DFT results

- AsGeSe, free-standing 2D crystal, +3% in-plane biaxial strain: DFT-LDA theoretical energy gap 1.53 eV
- rhombohedral Cd$_2$Pb$_2$SnTe$_5$ in R3m: TPSS theoretical energy gap 0.00 eV
- hexagonal AlN$_3$Zr$_4$ in P6$_3$/mmc: HSE06 hybrid DFT theoretical energy gap 0.00 eV
- ScInN2 in C2/m: HSEsol theoretical energy gap 2.69 eV
- orthorhombic IrMoPtW in Pmm2, uniaxial ε_[001] = +2%, ε$_⊥$ = 0: SCAN theoretical energy gap 0.00 eV
- CsCl-type BrRb, constrained to the CsBr lattice: r2SCAN meta-GGA theoretical energy gap 4.39 eV [experimental value: unstrained BrRb (Fm-3m): band gap = 7.2 eV]
- monoclinic ordered Ba$_{0.5}$Ca$_{0.5}$Si$_2$ in P2/m, ε_[010] = -1%, uniaxial: DFT (PBEsol) theoretical energy gap 0.00 eV
- rhombohedral Cl$_3$InMn in R3m: HSEsol (remark: not the ground state) theoretical energy gap 3.60 eV
- cubic Mg$_3$P$_2$ in Pn$\bar{3}$m: GW (G₀W₀@PBE) theoretical energy gap 1.70 eV [experimental value: Mg3P2 (Ia-3): band gap = 1.6 eV (approximate value)]
- NaLiAg2In4S8 in C2, +4.5% biaxial strain in the (001) plane, other dimensions held: HSE06@PBE theoretical energy gap 2.02 eV
- Fe4P in Pm-3m: LAK theoretical energy gap 0.00 eV
- trigonal ClNa$_2$O$_8$P in P3: LAK theoretical energy gap 0.00 eV
- A15 Ti3Hg in Pm-3n: LDA (VWN) theoretical energy gap 0.00 eV
- CsCdI2Br in C2: r2SCAN meta-GGA theoretical energy gap 1.87 eV
- VReS4 in P-6m2, on the lattice of WReS4: MS2 theoretical energy gap 0.00 eV
- rhombohedral O$_2$Si in R32: BLYP theoretical energy gap 5.61 eV [experimental value: O2Si (amorphous, fused silica): band gap = 9.0 eV (298 K)]
- tetragonal ordered W$_{0.75}$Mo$_{0.25}$O$_3$ in P4/mmm: RPBE theoretical energy gap 0.28 eV
- monoclinic ordered W$_{0.75}$Mo$_{0.25}$SeTe in Pm, sheared by +1.2% between the [001] and [010] axes: rVV10 theoretical energy gap 0.00 eV
- hexagonal MoS$_4$Sn in P$\bar{6}$m2, under 1.5 GPa pressure: HSE06@PBE theoretical energy gap 0.45 eV
- trigonal ordered Sc$_{0.5}$Ga$_{0.5}$N in P3m1: GW (G₀W₀@PBE) theoretical energy gap 3.10 eV
- tetragonal Fe$_3$Mn$_3$Ni$_4$ in P4/mmm: DFT (PBEsol) (remark: doubtful) theoretical energy gap 0.00 eV
- gamma-N$_3$Nb$_4$, sheared by +1.2% between the [110] and [001] axes: DFT (PBE) theoretical energy gap 0.00 eV [experimental value: unstrained NbN0.75 (alloy): band gap = 0 eV (metallic, no gap)]
- Cs2TiF6 in P-3m1, +0.75% biaxial strain in the (0001) plane: LDA+SOC theoretical energy gap 5.00 eV
- trigonal Se in P3$_1$21: PBE+D3+SOC (remark: doubtful: it relaxed to a cell whose proportions differ from the given one's by over 8%) theoretical energy gap 0.24 eV [experimental value: band gap = 1.74 eV (hexagonal, 300 K, direct)]
- MgNb2S6 in P42/mnm: DFT (PBE) theoretical energy gap 0.00 eV
- monoclinic GeMgO$_2$ in C2/m, under 5 GPa pressure: rev-vdW-DF2 theoretical energy gap 2.18 eV
- orthorhombic AsIn$_2$N in Pmn2$_1$, biaxially strained by +3.6% in the (001) plane: PBE0 (remark: doubtful: the step to a band edge, which was taken from another method's bands, may not hold here) theoretical energy gap 0.00 eV
- tetragonal ordered Mg$_{0.5}$Zn$_{0.5}$Te in P$\bar{4}$m2, under biaxial strain of +3% in the (001) plane, other dimensions fixed: DFT (PBE) theoretical energy gap 1.25 eV
- cubic CaFe$_4$Zr in F$\bar{4}$3m: r2SCAN meta-GGA theoretical energy gap 0.00 eV
- trigonal S$_7$SeTaW$_3$ in P3m1, under biaxial strain of +3% in the (0001) plane, other dimensions fixed: GFN1-xTB (tight binding) theoretical energy gap 0.00 eV
- monoclinic ordered PtPdGe$_{0.5}$Si$_{1.5}$ in Pm, under biaxial strain of +2% in the (001) plane, other dimensions fixed: DFT (PBEsol) theoretical energy gap 0.00 eV
- monoclinic ordered MoS$_{0.75}$Se$_{0.75}$Te$_{0.5}$ in Pm, biaxially strained by -3% in the (001) plane: HSE06@PBE theoretical energy gap 1.08 eV